First-principles data

Ag5YBa2S6 (space group C2/m, no. 12) by HSE06 -> K_HSE06 55 GPa, modulus of rigidity from HSE06 24 GPa, HSE06 Young's modulus 62 GPa
monoclinic Ga2S3 by HSE06 -> K_HSE06 34 GPa, modulus of rigidity from HSE06 25 GPa, HSE06 Young's modulus 61 GPa; vs experimental value: bulk modulus 49 GPa (powder, high-pressure X-ray diffraction data of Lai et al.)
alpha-Al2O3 (space group R-3c, no. 167) by HSE06 -> K_HSE06 258 GPa, modulus of rigidity from HSE06 164 GPa, HSE06 Young's modulus 406 GPa; vs experimental value: bulk modulus 254 GPa (corundum (α), 300 K, ruby, 0.05 mol% Cr3+, to 9 GPa), shear modulus 162 GPa (isotropic average), Young's modulus 390 GPa (α, ceramic)
AlLu3O6 (space group R-3, no. 148) by HSE06 -> K_HSE06 174 GPa, modulus of rigidity from HSE06 81 GPa, HSE06 Young's modulus 210 GPa
NbCoLaCaO6 (space group Pc, no. 7) by HSE06 -> K_HSE06 158 GPa, modulus of rigidity from HSE06 68 GPa, HSE06 Young's modulus 178 GPa
Ga4In2O9 (space group P-3c1, no. 165) by HSE06 -> K_HSE06 213 GPa, modulus of rigidity from HSE06 85 GPa, HSE06 Young's modulus 224 GPa
Cu2HgSnTe3Se (space group Cm) by HSE06 -> K_HSE06 48 GPa, modulus of rigidity from HSE06 22 GPa, HSE06 Young's modulus 56 GPa
AlGa3N4 (space group Pm, no. 6) by HSE06 -> K_HSE06 202 GPa, modulus of rigidity from HSE06 119 GPa, HSE06 Young's modulus 299 GPa
Al4C2SeS (space group I-4, no. 82) by HSE06 -> K_HSE06 116 GPa, modulus of rigidity from HSE06 70 GPa, HSE06 Young's modulus 175 GPa
TaNbO4 (space group I41) by HSE06 -> K_HSE06 247 GPa, modulus of rigidity from HSE06 99 GPa, HSE06 Young's modulus 262 GPa
LaAlTeO6 (space group P-31c) by HSE06 -> K_HSE06 152 GPa, modulus of rigidity from HSE06 69 GPa, HSE06 Young's modulus 180 GPa
calcite-type InBO3 by HSE06 -> K_HSE06 174 GPa, modulus of rigidity from HSE06 78 GPa, HSE06 Young's modulus 203 GPa; vs experimental value: bulk modulus 158 GPa (synchrotron powder XRD in a diamond anvil cell at room temperature)